Simulation summary

When HfZr2C2N (P3m1) is calculated with r2SCAN, the lowest zone-center optical phonon frequency (negative if imaginary) is 114.7 cm^-1.

We ran r2SCAN on Ni₃Cu₃Sn₂ (P6̄m2) and found that its mean density of states in a window of roughly ±0.2 eV centred on EF is 0.527 states/eV per atom, its GH is 56.94 GPa, its E_VRH is 152.3 GPa, its elastic stiffness coefficient c11 is 220.3 GPa, its elastic stiffness coefficient c12 is 119.2 GPa and its elastic stiffness coefficient c13 is 115.7 GPa.

When Al2GaN3 (P-3m1) is calculated with PBE, the mean atomic volume is 8.9 A^3/atom.

We ran PBEsol on NaCl-type NaBr (remark: without LO-TO splitting) and found that its ω_max(Γ) is 137 cm^-1. In experiments on NaBr (Fm-3m), the highest zone-centre phonon is 135 cm⁻¹ (film, far-infrared transmission).

We ran MACE-MPA-0 (machine-learned potential) on fluorite-type AuGa₂ (at 5 GPa) (remark: without LO-TO splitting) and found that its ω_max(Γ) is 153 cm^-1.

We ran r2SCAN on vacancy-ordered double perovskite Cs₂TeCl₆ and found that its theoretical band gap Eg is 2.90 eV. Measurements on it find an optical gap of 2.51 eV (powder, optical absorption edge).

When TiTaRu₂ (P4/mmm) is calculated with PBEsol, the lowest zone-center optical phonon frequency (negative if imaginary) is 129.0 cm^-1.

We ran r2SCAN on CdZnO2 (I41/amd) and found that its calculated density is 7.525 g/cm³, its mean nearest-neighbour (NN) spacing is 2.096 Å, its a is 4.580 Å, its c lattice constant is 8.829 Å and its ⟨d⟩ from the Cd site to its 6 NNs is 2.326 Å.